DFT results

tetragonal Cd$_{2}$OTe (space group I$\bar{4}$2d), temperature: 300
functional: HSE06+D3
lattice thermal conductivity along c at 300 K by the Boltzmann equation in HSE06: 2.03 W/(m K)

orthorhombic HoBiS$_{3}$ (space group Pnma), temperature: 300
functional: HSE06
lattice thermal conductivity along c at 300 K by the Boltzmann equation in HSE06: 1.33 W/(m K)

tetragonal GeO$_{2}$, temperature: 300
functional: HSE06
lattice thermal conductivity along c at 300 K by the Boltzmann equation in HSE06: 62.84 W/(m K)
observed: GeO2 (P42/mnm): thermal conductivity = 52.9 W/(m K) (film, 1100 nm, along c, 300 K, time-domain thermoreflectance)

orthorhombic CuTaS$_{3}$ (space group Pnma), temperature: 300
functional: HSE06
lattice thermal conductivity along c at 300 K by the Boltzmann equation in HSE06: 3.61 W/(m K)

pseudobrookite-type Sc$_{2}$TiO$_{5}$, temperature: 300
functional: HSE06
lattice thermal conductivity along c at 300 K by the Boltzmann equation in HSE06: 9.78 W/(m K)

rhombohedral Bi$_{2}$TeS$_{2}$ (space group R3m), temperature: 300
functional: HSE06+D3
lattice thermal conductivity along c at 300 K by the Boltzmann equation in HSE06: 1.13 W/(m K)

monoclinic Pb$_{2}$YSbO$_{6}$ (space group C2/c), temperature: 300
functional: HSE06
lattice thermal conductivity along c at 300 K by the Boltzmann equation in HSE06: 1.54 W/(m K)

monoclinic CaLaMgTaO$_{6}$ (space group Pc), temperature: 300
functional: HSE06
lattice thermal conductivity along c at 300 K by the Boltzmann equation in HSE06: 3.26 W/(m K)